Computed values

Q: What does GGA-PBEsol give for NbWCo6 [P-6m2]?
A: The elastic constant C33 is 548.0 GPa, the elastic constant C44 is 130.0 GPa, the Poisson's ratio (Hill average) is 0.283, the longitudinal speed of sound in a polycrystal is 6.478 km/s, the transverse speed of sound in a polycrystal is 3.565 km/s and the elastic Debye temperature is 526.9 K.

Task: estimate the GGA-PBEsol result for gallium(III) sulfide (Ga2S3) [R-3c].
Answer: elastic constant C33 157.9 GPa, elastic constant C44 21.69 GPa, Poisson's ratio (Hill average) 0.348, longitudinal speed of sound in a polycrystal 5.615 km/s, transverse speed of sound in a polycrystal 2.709 km/s and elastic Debye temperature 346.4 K

Task: estimate the GGA-PBEsol result for niobium carbide (NbC) [P6_3/mmc] (at the lattice parameters of NbN).
Answer: elastic constant C33 654.1 GPa, elastic constant C44 95.27 GPa, Drude plasma energy (mean over directions) 5.740 eV, Drude plasma energy (in the basal plane) 5.102 eV, Drude plasma energy (along c) 6.841 eV and resistivity times mean free path, ρλ (mean over directions) 7.583 10⁻¹⁶ Ω m²

Q: What does GGA-PBEsol give for ScAlN2 [P-4m2]?
A: The elastic constant C33 is 226.8 GPa, the elastic constant C44 is 70.25 GPa, the Poisson's ratio (Hill average) is 0.346, the longitudinal speed of sound in a polycrystal is 8.549 km/s, the transverse speed of sound in a polycrystal is 4.147 km/s and the elastic Debye temperature is 601.4 K.

Task: estimate the r²SCAN result for Zr2HfN3 [P-3m1].
Answer: elastic constant C33 438.5 GPa, elastic constant C44 191.7 GPa, Drude plasma energy (mean over directions) 8.238 eV, Drude plasma energy (in the basal plane) 8.361 eV, Drude plasma energy (along c) 7.987 eV and resistivity times mean free path, ρλ (mean over directions) 7.387 10⁻¹⁶ Ω m²

Q: What does r²SCAN give for barium hexafluorotitanate (BaTiF6) [R-3m] (at the lattice parameters of BaGeF6)?
A: The elastic constant C33 is 153.1 GPa, the elastic constant C44 is 20.10 GPa, the Poisson's ratio (Hill average) is 0.310, the longitudinal speed of sound in a polycrystal is 5.090 km/s, the transverse speed of sound in a polycrystal is 2.669 km/s and the elastic Debye temperature is 370.8 K.

Q: What does GGA-PBEsol give for smithsonite (zinc carbonate) [R-3c] (at 2.5 GPa)?
A: The elastic constant C33 is 167.2 GPa, the elastic constant C44 is 47.32 GPa, the Poisson's ratio (Hill average) is 0.321, the longitudinal speed of sound in a polycrystal is 6.986 km/s, the transverse speed of sound in a polycrystal is 3.590 km/s and the elastic Debye temperature is 572.2 K.

Q: What does GGA-PBEsol give for β-cristobalite SiO2 [I-42d]?
A: The elastic constant C33 is 83.76 GPa, the elastic constant C44 is 21.28 GPa, the Poisson's ratio (Hill average) is 0.056, the longitudinal speed of sound in a polycrystal is 5.319 km/s, the transverse speed of sound in a polycrystal is 3.647 km/s and the elastic Debye temperature is 478.1 K.
In experiments on SiO2 (amorphous), the Poisson's ratio is 0.17, the longitudinal speed of sound is 5970 m/s (293 K) and the Debye temperature is 498.5 K (298 K, from elastic constants, ultrasonic pulse). In experiments on SiO2 (amorphous, fused quartz), the transverse speed of sound is 3.751 km/s.

Q: What does GGA-PBEsol give for hexagonal LiO [P63/mmc]?
A: The elastic constant C33 is 181.3 GPa, the elastic constant C44 is 39.02 GPa, the Poisson's ratio (Hill average) is 0.222, the longitudinal speed of sound in a polycrystal is 7.941 km/s, the transverse speed of sound in a polycrystal is 4.750 km/s and the elastic Debye temperature is 782.7 K.

Q: What does GGA-PBEsol give for CdAlInSe4 [I-4]?
A: The elastic constant C33 is 48.48 GPa, the elastic constant C44 is 25.26 GPa, the highest zone-centre vibration of the computed cell is 365.0 cm⁻¹, the energy of mixing from CdAl2Se4 and CdIn2Se4 in the I-4 structure is -1.454 meV/atom, the Poisson's ratio (Hill average) is 0.266 and the longitudinal speed of sound in a polycrystal is 3.358 km/s.

Q: What does GGA-PBEsol give for ScInN2 [P3m1] (under biaxial strain of +2.4% in the (0001) plane)?
A: The elastic constant C33 is 85.77 GPa, the elastic constant C44 is 61.90 GPa, the energy relative to the unstrained cell is 9.101 meV/atom, the mean in-plane stress, positive in tension is 3.724 GPa, the Poisson's ratio (Hill average) is 0.345 and the longitudinal speed of sound in a polycrystal is 5.347 km/s.

Task: estimate the GGA-PBEsol result for LiNbO3-type lithium tantalate.
Answer: elastic constant C33 275.1 GPa, elastic constant C44 97.55 GPa, Poisson's ratio (Hill average) 0.216, longitudinal speed of sound in a polycrystal 5.825 km/s, transverse speed of sound in a polycrystal 3.505 km/s and elastic Debye temperature 526.6 K
When it is measured, the C33 is 279.8 GPa (single crystal, constant electric field), the C44 is 95.21 GPa (296 K, ultrasonic velocities), the Poisson's ratio is 0.207 (trigonal, 298 K, Hill average of single-crystal elastic constants), the longitudinal speed of sound is 6.16 km/s, the transverse speed of sound is 3.514 km/s (trigonal, 298 K, Hill average of measured adiabatic single-crystal elastic constants) and the Debye temperature is 452 K (diffraction, tantalum-rich crystal, X-ray Debye-Waller factor).

Task: estimate the GGA-PBEsol result for AlB2P3 [I-4m2].
Answer: elastic constant C33 268.0 GPa, elastic constant C44 100.0 GPa, Poisson's ratio (Hill average) 0.216, Vickers hardness (empirical estimate) 13.93 GPa, longitudinal speed of sound in a polycrystal 9.602 km/s and transverse speed of sound in a polycrystal 5.780 km/s

Task: estimate the GGA-PBEsol result for In2NAs [P-4m2].
Answer: elastic constant C33 103.1 GPa, elastic constant C44 33.85 GPa, Poisson's ratio (Hill average) 0.357, Vickers hardness (empirical estimate) 3.942 GPa, longitudinal speed of sound in a polycrystal 4.338 km/s and transverse speed of sound in a polycrystal 2.043 km/s

Task: estimate the GGA-PBEsol result for rutile SnO2 [P42/mnm] (started as rutile).
Answer: elastic constant C33 402.8 GPa, elastic constant C44 89.10 GPa and Poisson's ratio (Hill average) 0.300
As measured, SnO2 (P42/mnm) has a C33 of 449 GPa (single crystal, ultrasonic pulse superposition), a C44 of 103.1 GPa (single crystal, 300 K) and a Poisson's ratio of 0.29 (single crystal, Voigt-Reuss-Hill average of ultrasonic elastic constants).